MgNiN (space group P4/mmm), (110) surface, 11.0 Å film / LDA / total magnetic moment per atom: 0.03 μ_B/atom
monoclinic ordered Cd0.25Hg0.25Zn0.5S0.75Se0.25 (space group #8) / SOGGA11 / electron effective mass m*: 0.16 mₑ
monoclinic TlInTiF6(010) (space group #8), t_film = 6.0 Å / HSE06 / theoretical bandgap: 4.06 eV
Sn3Ge2S5Se5 (space group Cm) / PBEsol+D3(BJ) / theoretical bandgap: 0.33 eV
tetragonal Pd5Ni (space group #123) / PBEsol / B0: 204 GPa
hexagonal Pt2SnBi(11-20) (space group #187), t_film = 8.5 Å / AM05 (remark: doubtful) / density of states within about 0.2 eV of the Fermi energy: 0.519 states/eV per atom
rhombohedral Sb2SSe2 (space group #160), isolated sheet, 1 monolayer / TASK / hole effective mass (harmonic mean over directions): 0.411 mₑ
Ti6PdSb (space group Pm-3), Mg substituting for Ti, 4.17% Mg / PBEsol / density of states within about 0.4 eV of the Fermi energy: 1.153 states/eV per atom
TiV4Cr (space group C2/m), (010) surface, 6.2 Å film / r2SCAN+rVV10 / surface energy: 2.82 J m⁻²
orthorhombic ordered Cd0.25Zn0.75Se0.5Te0.5 (space group #38), neutral V_{Cd}, 32-atom host supercell / r2SCAN / average nearest-neighbor outward relaxation at the defect site: -0.354 angstrom / maximum host-atom displacement Δr_max: 0.667 angstrom
trigonal ordered Hf0.75Zr0.25Se0.75Te1.25 (space group #156), Cl_{Te} (site 1 of 5), 1-in-20 replacement / HSE06+D3(BJ) / ΔE_sub: -0.91 eV
rhombohedral Sc4NiPt3Se14 (space group #166) / mBEEF / theoretical bandgap: 0.00 eV
ScCo2 (space group P63/mmc), (10-10) surface, 12.4 Å film / r2SCAN+rVV10 / density of states within about 0.2 eV of the Fermi energy: 0.750 states/eV per atom / spin polarization around the Fermi energy: -33.83 % / maximum spin magnetic moment on a single atom: 1.954 Bohr magnetons
cubic NbRu2Al (space group #225), Bi_{Nb}, 1-in-8 replacement / AM05 / density of states within about 0.4 eV of the Fermi energy: 0.121 states/eV per atom
rhombohedral MgZn6Se5Te2 (space group #160), Au_{Zn} (site 2 of 6), 1-in-18 replacement / r2SCAN+rVV10 (remark: doubtful: the moment doesn't fit the electron count, so bands are partly filled on this k-mesh) / theoretical width of the largest electronic gap close to EF: 0.237 eV / theoretical electronic gap between occupied and empty levels: 0.000 eV
monoclinic TiS3 (space group #11), Ni_{S} (site 3 of 3), 1-in-24 replacement / DD-r2SCANH / theoretical width of the largest electronic gap close to EF: 1.316 eV / theoretical electronic gap between occupied and empty levels: 1.316 eV; vs expt.: undoped TiS3 (P21/m): band gap 1.07 eV (optical absorption)